PbFeO(BO3) (Pnma): calculated and measured properties

### Volume
| source | value | notes |
|---|---|---|
| MS2 | 11.47 Å³/atom | calculated |
| HSE06 hybrid DFT | 12.84 Å³/atom | calculated |
| DFT (PBEsol) | 12.1 Å³/atom | calculated |
| DFT-LDA | 10.62 Å³/atom | calculated |
| r2SCAN+D3 | 12.41 Å³/atom | calculated |
| DFT (PBE) | 13.05 Å³/atom | calculated |
| rVV10 | 12.47 Å³/atom | calculated |
| optB86b-vdW | 12.22 Å³/atom | calculated |
| r2SCAN0 | 12.49 Å³/atom | calculated |
| r2SCAN+U, at 300 K with vibrations | 12.81 Å³/atom | calculated |
| r2SCAN meta-GGA | 12.63 Å³/atom | calculated |
| BEEF-vdW | 13.05 Å³/atom | calculated |
| r2SCAN+U | 12.7 Å³/atom | calculated |
| PBE0 | 12.81 Å³/atom | calculated |
| expt. | 12.43 Å³/atom | diffraction |
| expt. | 12.39 Å³/atom | 293 K, diffraction |